First-principles data

Crystal & Space group & System & Functional & Remark & Result & experimental value \\
\hline
AgBaTe₃Y & Cmcm & - & an independent-particle absorption spectrum (r2SCAN+rVV10, shifted to HSE06's gap) & - & birefringence (λ = 589 nm) 0.018; RI at 589 nm 3.18; computed offset of the absorption edge above Eg 0.42 eV & - \\
LaN3 & C2/m & - & r2SCAN & - & net spin moment 0.0 μB/atom & - \\
AsBaInO & Cmc2₁ & - & r2SCAN & - & atomic volume 26 Å^3/atom & - \\
NiSnTm & Pnma & - & r2SCAN, at 300 K with vibrations & - & vibrationally corrected r²SCAN volume at room temperature 19.69 Å^3/atom & - \\
O₁₀TeTh₂W & P1̄ & - & r2SCAN & - & electron DOS mass 2.41 m_e; m*e along the lightest axis 0.71 m_e; maximum directional electron effective mass 4.64 m_e; splitting between the lowest and next conduction bands at the conduction band minimum 0.62 eV; density of states effective mass of holes mdh 3.31 m_e; effective hole mass mh* along the direction of smallest mass 1.66 m_e & - \\
O₂PrTbTe & P4/mmm & - & r2SCAN & 4f moments left out & net spin moment 0.0 μB/atom & - \\
NaSnSbTe3 & P3m1 & - & r2SCAN+rVV10 & - & mass density 5.68 g/cm3; energy above the convex hull of competing phases 0 meV per atom; cohesive energy per atom 2.93 eV atom⁻¹ & - \\
Be₂C₆N₆Os & Immm & - & PBEsol & - & clamped-ion dielectric permittivity ε(∞) 2.86; min. optical phonon freq. (Γ point) 64 cm⁻¹; highest Γ-point phonon frequency including LO–TO splitting 2226 cm⁻¹; combined spectral width of the hyperbolic regions 416 cm⁻¹; lowest polar phonon frequency 202 cm⁻¹ & - \\
Cu3Au-type Mn₃Rh & - & - & r2SCAN & - & ΔEf -0.3 eV atom⁻¹ & - \\
Bi₂Na₄Te & C2/m & wavelength: 633, thickness: 10 & r2SCAN, for the best-conducting or the mean polarisation & - & lowest plasmon energy (best-conducting or mean polarization) 11.66 eV & - \\
layered LiO₂Rh & - & element: Li & r2SCAN, harmonic & - & square root of the one-axis MSD of lithium atoms at 298 K calculated with the r²SCAN functional 0.145 Å & - \\
Ag₂IrNbS₄ & R3m & - & r2SCAN & - & ΔEf -0.6 eV atom⁻¹ & - \\
ZrCoSn & P-62m & - & r2SCAN+rVV10 & - & highest magnetic moment on any atom 1.31 μ_B; μ_0M_s 0.00 T; abs((N_↑ − N_↓)/(N_↑ + N_↓)) at EF 0.0 %; energy by which FM order is favored over the best competing order -88 meV per magnetic atom & - \\
Hf₂NSn MAX phase & P6₃/mmc & - & r2SCAN & - & minimum eigenvalue of the electron-phonon resistivity tensor ρe-ph at room temperature 14.07 uOhm cm; ratio of the resistivity along the least conductive direction to that along the most conductive 2.94; phonon contribution to the resistivity at 77 K (Ziman formula, r2SCAN meta-GGA) 2.73 uOhm cm; r2SCAN phonon-limited TCR at room temperature 0.389 % per K; electron transport lifetime τtr at room temperature (Drude model, r2SCAN) 8.3 fs; r2SCAN plasma frequency 5.70 eV & - \\
ClCuHgSe & Pmc2₁ & - & r2SCAN+D4 & - & ΔEf -0.5 eV atom⁻¹ & - \\
tellurium(IV) oxide & C2/c & - & PBEsol & - & mass density 5.52 g/cm3 & TeO2 (P41212): density 5.9 g/cm³ \\
Ra3Ho4O9 & R32 & - & HSE06 & 4f levels left out & computed min. direct gap 4.37 eV & - \\
AcH₃Pd & Pm3̄m & - & r2SCAN & - & atomic volume 12 Å^3/atom & - \\
FeNi₇O₈ & Fm3̄m & - & r2SCAN+U & - & mass density 6.65 g/cm3; energy above the convex hull of competing phases 24 meV per atom & - \\
Zr2Ag3 & I4/mmm & no spin & r2SCAN & - & mass density 8.67 g/cm3; cohesive energy per atom 4.00 eV atom⁻¹; density of states at the Fermi energy 1.138 per eV per atom & - \\
rock salt-derived Mg₂N₃Nb & C2/m & - & r2SCAN & - & computed Kane energy at the minimum direct band gap 0.00 eV & - \\
PrNiO3 & R-3c & - & PBEsol, harmonic & - & lowest zone-centre optic phonon wavenumber calculated with PBEsol (negative when imaginary) 83 cm⁻¹; ω_max(Γ) (PBEsol, no NAC) 601 cm⁻¹; PBEsol-calculated frequency of the lowest-lying cell-doubling phonon (negative for an unstable mode) 65 cm⁻¹; largest imaginary phonon frequency from PBEsol (shown as negative, 0 if none) 0 cm⁻¹; highest phonon frequency calculated with PBEsol 601 cm⁻¹; average phonon frequency (PBEsol) 306 cm⁻¹ & - \\
BNZr₂ & Cmcm & - & PBEsol, Reuss's bound at 300 K & - & BR (300 K, PBEsol) 209 GPa & - \\
B2 zirconium cobalt & - & - & r2SCAN & - & spectral width of the transparent region above the lowest plasmon frequency 0.00 eV; width of the spectral range with hyperbolic behavior 0.00 eV; C*ab 5; lightness L* 73; CIELAB a* 1; CIELAB b* -5 & - \\
LiSrTl & P6₃/mmc & wavelength: 300, thickness: 10 & PBEsol & - & polarization-dependent reflectance difference (300 nm) 12 points & - \\
BrCl₄Cs & C2/m & - & evGW0 & - & computed energy band gap 5.2 eV & - \\
K2PdSb2 & Cmcm & - & r2SCAN+rVV10 & without LO-TO splitting & highest phonon wavenumber at q = 0 (without LO–TO splitting) 231 cm⁻¹ & - \\
LaPS₄ & I4₁/acd & - & HSE06 & - & computed min. direct gap 3.56 eV & - \\
Mo₂TcTe₃Tl & P2₁/m & - & r2SCAN+rVV10 & - & largest principal value of the plasma frequency tensor 3.16 eV; ħω_p,max − ħω_p,min 2.24 eV & - \\
Cl₆NbTl & R3̄ & temperature: 300, bands: hse06, carriers: holes, doping: 19 & r2SCAN's bands fitted to HSE06's (with spin-orbit coupling) & - & HSE06+SOC band gap of the bands used 3.09 eV & - \\
AgAl₈Cd & R3m & - & linear response in r2SCAN & - & electron-phonon coupling strength 0.36 & - \\
matlockite-type BaBrF & P4/nmm & - & r2SCAN & - & atomic volume 26 Å^3/atom & volume 25.20 Å³/atom (diffraction) \\